Simulation summary

r2SCAN+SOC run on Cd2GeSiBi4 (I-4), at 3 GPa finished: mean atomic volume = 32.3 Å³ per atom
DFT-PBEsol run on L12 GaPt₃ finished: mean atomic volume = 14.7 Å³ per atom; vs lab value: GaPt3 (P4/mbm): volume = 14.76 Å³/atom (diffraction)